| formula | symmetry | functional | result | experiment |
|---|---|---|---|---|
| tetragonal Mn5NiRhPd | #123 | DFT-r2SCAN | formation energy per atom -0.32 eV atom⁻¹ | - |
| monoclinic KPtTe2 | #12 | DFT-PBE | formation energy per atom -0.56 eV atom⁻¹ | - |
| orthorhombic Na3Fe2S4 | #65 | DFT-PBEsol | atomic volume 20.5 Å³ per atom | Na3Fe2S4 (Pnma): volume 21.00 Å³/atom (diffraction) |
| BeAlH5 | P21 | DFT-HSE06 | atomic volume 8.8 Å³ per atom | - |
| tetragonal KAgFeTe2 | #119 | r2SCAN+rVV10 | maximum magnetic moment on an individual atom 3.33 μ_B; volume magnetization μ_0M 0.00 T | - |
| Pt2SeS | P-4m2 | DFT-r2SCAN | atomic volume 20.1 Å³ per atom | - |
| orthorhombic YOsGa | #62 | DFT-r2SCAN | formation energy per atom -0.42 eV atom⁻¹ | - |
| tetragonal Cs2PbI4 | #139 | r2SCAN+rVV10 | atomic volume 52.8 Å³ per atom | - |